Calculated properties

With r²SCAN, we obtain for the barium iron germanide BaFe₄Ge₄ (P4/mmm, tetragonal) a net magnetic moment μ of 0.00 Bohr magnetons per atom.
Calculations on the vanadium oxide V₂O₅ (R3, rhombohedral) with r2SCAN+U yield a net magnetic moment μ of 0.00 Bohr magnetons per atom.
With r2SCAN+rVV10, we obtain for RbNi2F6 (P-31m) a mass per unit volume of 3.81 g cm⁻³.
Calculations on the zirconium iridium phosphide ZrIrP (Pnma, orthorhombic) with PBE yield a mass per unit volume of 11.20 g cm⁻³, an E_hull (compound itself excluded from the hull) of -110 meV/atom, a cohesive energy (E_coh) of 6.85 eV/atom and a total density of states (TDOS) at EF of 0.16 per eV per atom.
Calculations on AlO₅PZn (C2/m, monoclinic) with r²SCAN yield a volume per atom of 11.4 A^3/atom.
With r²SCAN, we obtain for Co2ClF5 (C2) a mass per unit volume of 3.79 g cm⁻³, an E_hull (compound itself excluded from the hull) of 69 meV/atom and a cohesive energy (E_coh) of 3.77 eV/atom.
With r²SCAN, we obtain for the potassium lithium beryllium arsenide KLiBe₂As₂ (P4mm, tetragonal) a net magnetic moment μ of 0.00 Bohr magnetons per atom.
Calculations on CsIn2I6 (F222) with PBE yield a formation energy from the elements of -0.76 eV/atom.
Calculations on the barium cobalt oxide BaCo₂O₄ (Ima2, orthorhombic) (transition: Néel) with r2SCAN+U fit to orders yield a paramagnetic Curie temperature θp by total-energy mapping of magnetic orders of -1093 K, a spin-wave bandwidth from exchange constants fitted to magnetic orderings of 136 meV and a spin-wave speed c from a spin model fitted to the energies of magnetic orderings of 33.6 km s⁻¹.
Calculations on BrCl₄CsSr₂ (I4/mcm, tetragonal) with r2SCAN+rVV10 yield a net magnetic moment μ of 0.00 Bohr magnetons per atom.
Calculations on CuN₃Si₂ (Cmc2₁, orthorhombic) with HSE06 yield a computed electronic band gap of 3.44 eV.
Calculations on the gallium aluminum telluride GaAl₃Te₆ (P1, triclinic) with r2SCAN+rVV10 yield a net magnetic moment μ of 0.00 Bohr magnetons per atom.
Calculations on the barium silver tantalum oxide Ba₂AgTa₃O₁₀ (C2/m, monoclinic) with r2SCAN+rVV10 yield a computed smallest direct band-gap energy Eg,dir of 1.70 eV.
Calculations on MoCl3·H2O (P-1) with PBE yield a net magnetic moment μ of 0.43 Bohr magnetons per atom.
With r²SCAN, we obtain for the calcium beryllium arsenide CaBe₂As₂ (P-3m1, trigonal) a mass per unit volume of 3.92 g cm⁻³ and a cohesive energy (E_coh) of 3.84 eV/atom.
Calculations on the strontium molybdenum nitride SrMoN₂ (P4/nmm, tetragonal) with r²SCAN yield a volume per atom of 15.1 A^3/atom.
Calculations on the strontium cadmium oxide Sr₃CdO₄ (R-3m, rhombohedral) with r2SCAN+rVV10 yield a mass per unit volume of 5.78 g cm⁻³, an E_hull (compound itself excluded from the hull) of 16 meV/atom and a cohesive energy (E_coh) of 4.92 eV/atom.
Calculations on the lithium phosphide Li₇P₅ (I-42m, tetragonal) with r²SCAN yield a mass per unit volume of 1.75 g cm⁻³, an E_hull (compound itself excluded from the hull) of 20 meV/atom and a cohesive energy (E_coh) of 2.99 eV/atom.
With r2SCAN+rVV10, we obtain for the rubidium thallium telluride RbTl₃Te₄ (I422, tetragonal) a volume per atom of 34.4 A^3/atom.
With r²SCAN, we obtain for Ca6PtHg3 (Immm) a mass per unit volume of 6.01 g cm⁻³, an E_hull (compound itself excluded from the hull) of 27 meV/atom, a cohesive energy (E_coh) of 2.56 eV/atom and a total density of states (TDOS) at EF of 0.55 per eV per atom.
Calculations on ZnIn2Se4 (I-4) with r²SCAN yield a net magnetic moment μ of 0.00 Bohr magnetons per atom.
Calculations on BrI₂Lu₂ (C2/m, monoclinic) with r2SCAN+D4 yield a net magnetic moment μ of 0.00 Bohr magnetons per atom.
Calculations on F₄MoO₆V₂ (P2₁, monoclinic) with r2SCAN+rVV10 yield a computed smallest direct band-gap energy Eg,dir of 1.99 eV.
Calculations on the manganese cobalt arsenide MnCo₂As (I-4, tetragonal) with r²SCAN yield a volume per atom of 12.9 A^3/atom.
Calculations on Ta2Os2Si (P-3m1) with r²SCAN yield a volume per atom of 17.0 A^3/atom.
Calculations on LaPtGe (I41md) with PBE yield a mass per unit volume of 9.64 g cm⁻³, an E_hull (compound itself excluded from the hull) of -84 meV/atom, a cohesive energy (E_coh) of 5.59 eV/atom and a total density of states (TDOS) at EF of 0.61 per eV per atom.
Calculations on the lithium strontium gallium arsenide LiSrGaAs₂ (P2/m, monoclinic) with r²SCAN yield a mass per unit volume of 4.56 g cm⁻³ and a cohesive energy (E_coh) of 3.34 eV/atom.
With vdW-DF3-opt2, we obtain for LuBiSe3 (C2/m) a mass per unit volume of 7.39 g cm⁻³ and an E_hull (compound itself excluded from the hull) of 33 meV/atom.
With r²SCAN, we obtain for the lanthanum zirconium titanium oxide La₂ZrTiO₆ (P2₁/c, monoclinic) a highest magnetic moment on any atom of 1.02 μ_B, a volume magnetization μ0M of 0.00 T and an energetic preference for ferromagnetism over the lowest-lying alternative ordering of -25 meV per magnetic atom.
With r²SCAN, we obtain for the copper tungsten oxide Cu₃WO₆ (P1, triclinic) a mass per unit volume of 6.38 g cm⁻³, an E_hull (compound itself excluded from the hull) of 191 meV/atom and a cohesive energy (E_coh) of 4.86 eV/atom. In experiments on Cu3WO6 (Pa-3), the density is 6620 kg/m³.
With r²SCAN, we obtain for the cesium magnesium arsenide Cs₂MgAs₂ (P3₁21, trigonal) a volume per atom of 37.8 A^3/atom.
With HSEsol, we obtain for the barium zinc sulfide Ba₂ZnS₃ (Cmcm, orthorhombic) a volume per atom of 28.3 A^3/atom. When Ba2ZnS3 (Pnma) is measured, the volume is 26.74 Å³/atom (diffraction).